DFT results

Rh₂ZnGa [No. 123] | BEEF-vdW (remark: without LO-TO splitting) | top zone-centre optical mode: 223 cm⁻¹
SiH₃I [No. 31] | HSE06+D3 (remark: without LO-TO splitting) | top zone-centre optical mode: 2263 cm⁻¹
Pb2Si3C3 [Pm] | HSE06 hybrid DFT (remark: without LO-TO splitting) | top zone-centre optical mode: 978 cm⁻¹
CdSiAs2 [P-4m2] | DFT-LDA (remark: without LO-TO splitting) | top zone-centre optical mode: 409 cm⁻¹
Cs₂POF₅ [No. 107] | GGA-PBEsol (remark: without LO-TO splitting) | top zone-centre optical mode: 1030 cm⁻¹
Li3YSc2S3Te3 [P31m], +1.6% biaxial strain in the (10-10) plane, other dimensions held | GGA-PBEsol (remark: without LO-TO splitting) | top zone-centre optical mode: 355 cm⁻¹
InS [No. 12] | MACE-MPA-0+D3(BJ) (machine-learned potential) (remark: without LO-TO splitting) | top zone-centre optical mode: 311 cm⁻¹ [experiment: InS (Pnnm): highest zone-centre phonon 317.6 cm⁻¹ (single crystal, 300 K, Raman scattering)]
Sn₂Sc₂Te₅ [No. 164] | DFT-LDA (remark: without LO-TO splitting) | top zone-centre optical mode: 235 cm⁻¹
Al₃P₂As [No. 44] | r2SCAN meta-GGA (remark: without LO-TO splitting) | top zone-centre optical mode: 438 cm⁻¹
Ga₂S₂Te [No. 109] | GGA-PBEsol (remark: without LO-TO splitting) | top zone-centre optical mode: 377 cm⁻¹
MgAg₂SnSe₄ [No. 121], (100)-plane biaxial strain: +1%, cell clamped out of plane | GGA-PBEsol (remark: without LO-TO splitting) | top zone-centre optical mode: 266 cm⁻¹
AgNCO [No. 63], ε_biax = -2% in the (100) plane | HSE06+D3 (remark: doubtful: it relaxed to a cell whose proportions differ from the given one's by over 8%; without LO-TO splitting) | top zone-centre optical mode: 2292 cm⁻¹
MgTe2 [I4/mcm] | GGA-PBEsol (remark: without LO-TO splitting) | top zone-centre optical mode: 176 cm⁻¹
TlSbF₆ [No. 148] | HSE06 hybrid DFT (remark: without LO-TO splitting) | top zone-centre optical mode: 638 cm⁻¹
La₂AgAuIn₂Ga₄ [No. 5], (001)-plane biaxial strain: +1.6%, cell clamped out of plane | GGA-PBEsol (remark: without LO-TO splitting) | top zone-centre optical mode: 218 cm⁻¹
BaMgAu [No. 129] | HSE06 hybrid DFT (remark: without LO-TO splitting) | top zone-centre optical mode: 249 cm⁻¹
Mo₂WSe₆ [No. 8], pressurized to 0.5 GPa | r²SCAN+D3(BJ) (remark: without LO-TO splitting) | top zone-centre optical mode: 347 cm⁻¹
GaAlAsSb [No. 156] | PET-OMAD-S (machine-learned potential) (remark: without LO-TO splitting) | top zone-centre optical mode: 348 cm⁻¹
zinc-blende BAs, +3% strain along the [001] axis, no transverse cell relaxation | PBEsol+D3 (remark: without LO-TO splitting) | top zone-centre optical mode: 682 cm⁻¹ [experiment: unstrained BAs (zinc blende, F-43m): highest zone-centre phonon 698 cm⁻¹ (single crystal, 294 K, Raman spectroscopy)]
BeAg₂TiSe₄ [No. 82], pressurized to 3 GPa | CAM-B3LYP (remark: without LO-TO splitting) | top zone-centre optical mode: 470 cm⁻¹
Nb₄Cu₃ [No. 191] | MACE-MPA-0 (machine-learned potential) (remark: without LO-TO splitting) | top zone-centre optical mode: 256 cm⁻¹
InTiPt₆ [No. 123] | HSE06 hybrid DFT (remark: without LO-TO splitting) | top zone-centre optical mode: 230 cm⁻¹
Ti₂MoRu [No. 225] | r2SCAN meta-GGA (remark: without LO-TO splitting) | top zone-centre optical mode: 271 cm⁻¹
CuAl₄ [No. 166] | PET-OMat-S (machine-learned potential) (remark: without LO-TO splitting) | top zone-centre optical mode: 322 cm⁻¹